tetragonal Ni7Pd9 (space group I4/mmm) was studied in MACE-MPA-0 (machine-learned potential), where its bulk modulus K equals 168 GPa.
orthorhombic ordered LuSc3Sb0.5As3.5 (space group Imm2) was studied in SevenNet-l3i5 (machine-learned potential), where its bulk modulus K equals 77 GPa.
Within DFT (r2SCAN), RbBrF6 (space group R-3m) is found to have a bulk modulus K of 17 GPa.
Within DFT (r2SCAN), CsNa2AsSe4 (space group I-42m) is found to have a bulk modulus K of 20 GPa.
Within PET-MAD-S 1.6 (machine-learned potential), CsMgBiBr6 (space group P-31c) is found to have a bulk modulus K of 16 GPa.
Within hybrid DFT (HSE06), trigonal C2N2Nb3W (space group P3m1) is found to have a bulk modulus K of 346 GPa.
Within DFT (PBEsol), rock-salt CsH (space group Fm-3m) is found to have a bulk modulus K of 10 GPa. In the lab, CsH (Fm-3m) shows a bulk modulus of 8 GPa (powder, high-pressure X-ray diffraction).
orthorhombic Nb3V2W3 (space group Immm) was studied in DFT (PBEsol), where its bulk modulus K equals 232 GPa.
Within GFN1-xTB (tight binding), tetragonal C4CrV3 (space group P4/mmm) is found to have a bulk modulus K of 252 GPa.
monoclinic LaLu3O9Y2 (space group Cm) was studied in MACE-MPA-0 (machine-learned potential), where its bulk modulus K equals 141 GPa.
Within PET-OMAD-S (machine-learned potential), W2P3 (space group C2/m) is found to have a bulk modulus K of 147 GPa.
Within DFT (LDA), tetragonal Co3Ni (space group P4/mmm) is found to have a bulk modulus K of 268 GPa.
Within hybrid DFT (HSE06), tetragonal CoGa4La2Ru3 (space group P-4m2) is found to have a bulk modulus K of 103 GPa.
Within MACE-MPA-0 (machine-learned potential), Ti2ReIr2CoAl2 (space group P-4m2) is found to have a bulk modulus K of 244 GPa.
orthorhombic FeS2Zr (space group Pmma) was studied in SevenNet-l3i5 (machine-learned potential) (remark: not the ground state), where its bulk modulus K equals 97 GPa.
Ta2Nb3Pd (space group Cmmm) was studied in MACE-MPA-0 (machine-learned potential), where its bulk modulus K equals 189 GPa.